HfTiTaPd in P4mm by DFT (PBEsol) -> calculated energy gap 0.00 eV
2H-WSe2 in P63/mmc, +4.5% shear strain between [11-20] and [0001] by DD-r2SCANH -> calculated energy gap 1.51 eV; vs experiment: unstrained WSe2 (P63/mmc): band gap 1.23 eV
Al3BP3Sb in Amm2 by AK13 -> calculated energy gap 1.84 eV
triclinic Zn6S2Te3Se in P1, No. 1 by DFT (PBEsol) -> calculated energy gap 1.18 eV
monoclinic GdLaO2 in C2/m, No. 12 by DFT (PBEsol) -> calculated energy gap 0.00 eV
cubic tantalum(IV) carbide, under biaxial strain of -0.5% in the (110) plane by HSE06 hybrid DFT -> calculated energy gap 0.00 eV
orthorhombic CdZn2STe2 in Imm2, No. 44 by GW (G0W0 from PBE) -> calculated energy gap 1.57 eV
cubic NaLiSe in F-43m, No. 216 by r2SCAN meta-GGA -> calculated energy gap 3.25 eV
tetragonal Zr4W in I4/m, No. 87 by HSEsol -> calculated energy gap 0.00 eV
tetragonal MnNi2Ga in P4/mmm, No. 123, same cell size and shape as MnIr2Ga by HSE06 hybrid DFT -> calculated energy gap 0.00 eV; vs experiment: unstrained MnNi2Ga (phase not stated): band gap 0 eV (metallic, no gap)
tetragonal ordered CaS0.5Se0.5 in P4/mmm, No. 123, under biaxial strain of +1.5% in the (001) plane by LAK -> calculated energy gap 2.97 eV
orthorhombic ordered Ba0.75Sr0.25O in Cmmm, No. 65 by LDA (VWN) -> calculated energy gap 1.96 eV
tetragonal ordered In0.5Al0.5As0.25Sb0.75 in P-4m2, No. 115 by HSE06 hybrid DFT -> calculated energy gap 0.86 eV
tetragonal ordered V2Se0.25S0.75 in I4mm, No. 107 by HSE06+D3(BJ) -> calculated energy gap 0.00 eV
Fr2MoCuI6 in Fm-3m by PBEsol+U (remark: not the ground state; doubtful: the gap is so narrow that the bands may be crossed or inverted) -> calculated energy gap 0.06 eV
orthorhombic MgSiO3 (magnesium metasilicate) in Ibam, No. 72, under +3.38% shear between [001] and [010] by DD-r2SCANH -> calculated energy gap 8.78 eV; vs experiment: unstrained MgSiO3 (enstatite, Pbca): band gap 8.8 eV (300 K, normal-incidence specular reflectance)